First-principles data

Cr4CuO8Zn in I-4m2, no. 119, +3.6% (100) biaxial strain by PBEsol -> average volume per atom 10.3 Å³/atom
rutile SnO2 in P42/mnm, +1% biaxial strain in the (001) plane by PBE -> average volume per atom 12.8 Å³/atom [expt.: unstrained SnO2 (P42/mnm): volume = 11.92 Å³/atom (diffraction)]
δ-tungsten mononitride by LDA -> average volume per atom 9.9 Å³/atom [expt.: volume = 10.23 Å³/atom (diffraction)]
InGaAl2S5O in P1, -1.5% biaxial strain in the (001) plane by SevenNet-l3i5 (machine-learned potential) -> average volume per atom 19.2 Å³/atom
Cu4In in P-6m2, no. 187 by PBE -> average volume per atom 14.4 Å³/atom
cubic perovskite potassium zinc fluoride by PBEsol -> average volume per atom 13.4 Å³/atom [expt.: volume = 13.29 Å³/atom (diffraction)]
AgCl6Cs2P in P4/mmm, no. 123, at p = 6 GPa by PBE -> average volume per atom 24.3 Å³/atom
BaCaO6Zr2 in P4/mmm, no. 123, at p = 4 GPa by rigid-ion Morse (force field) -> average volume per atom 14.1 Å³/atom
Ba2O6PbTi in Amm2, no. 38, -4.5% [100] uniaxial strain by MACE-MPA-0+D3(BJ) (machine-learned potential) -> average volume per atom 14.8 Å³/atom
Ca2AgSn in Amm2, -0.8% uniaxial strain along [001] by PBE -> average volume per atom 28.1 Å³/atom
Ba3LaO12Ta3 in R3m, no. 160 by SevenNet-0 (machine-learned potential) -> average volume per atom 14.4 Å³/atom
CoNi2Pt in R-3m, no. 166 by EAM (force field) -> average volume per atom 11.9 Å³/atom
MoS8TaW2 in P3m1, no. 156 by optB88-vdW -> average volume per atom 18.8 Å³/atom
GaAlP2 in P3m1 by SCAN -> average volume per atom 20.5 Å³/atom
rutile TiO2 in P42/mnm by MACE-MPA-0 (machine-learned potential) -> average volume per atom 10.7 Å³/atom [expt.: volume = 10.41 Å³/atom (diffraction)]
Al2O6PbZr in P4/mmm, no. 123, at p = 12 GPa by PET-OMAD-S (machine-learned potential) -> average volume per atom 9.6 Å³/atom
LuF3 in P-3m1 by LDA -> average volume per atom 13.1 Å³/atom
As2NdPd2 in I4/mmm, no. 139 by PET-OMat-S (machine-learned potential) -> average volume per atom 19.5 Å³/atom
half-Heusler hafnium nickel tin, -3% [111] uniaxial strain by LDA -> average volume per atom 17.7 Å³/atom [expt.: unstrained HfNiSn (F-43m): volume = 18.76 Å³/atom (diffraction)]
BC2N in P2221 by PW91 -> average volume per atom 6.0 Å³/atom
CNb2Si in R-3m, no. 166 by PET-OMat-S (machine-learned potential) -> average volume per atom 14.4 Å³/atom
O9Pb3Ti2Zr in Cm, no. 8 by r2SCAN -> average volume per atom 13.5 Å³/atom
rutile-type tungsten dioxide by SCAN -> average volume per atom 10.9 Å³/atom [expt.: WO2 (P21/c): volume = 11.09 Å³/atom (diffraction)]
Ag2As2S3Te3 in Cm, no. 8 by MACE-MPA-0 (machine-learned potential) -> average volume per atom 28.3 Å³/atom
RhRu5 in P-3m1, no. 164, -1.2% (0001) biaxial strain by AM05 -> average volume per atom 13.2 Å³/atom
KSe4W2 in Fd-3m, no. 227, at p = 3 GPa by PET-OMAD-S (machine-learned potential) -> average volume per atom 24.0 Å³/atom
InLi in R-3m, no. 166 by PBEsol -> average volume per atom 20.7 Å³/atom [expt.: InLi (Fd-3m): volume = 19.53 Å³/atom (diffraction)]
Al2CoRu in P4/mmm, no. 123, -2.4% (001) biaxial strain by LDA -> average volume per atom 11.7 Å³/atom
CdPb2S2Se in P3m1, no. 156 by PET-OMAD-S (machine-learned potential) -> average volume per atom 24.5 Å³/atom
zinc-blende ZnO by r2SCAN+D3(BJ)-ATM+SOC -> average volume per atom 11.7 Å³/atom [expt.: ZnO (P63mc): volume = 11.80 Å³/atom (diffraction)]
Li3Cl2Br in P-6m2 by revPBE+D3(BJ) -> average volume per atom 17.3 Å³/atom
ordered InAs0.25P0.75 in P-43m, no. 215 by PBE+D3(BJ) -> average volume per atom 26.5 Å³/atom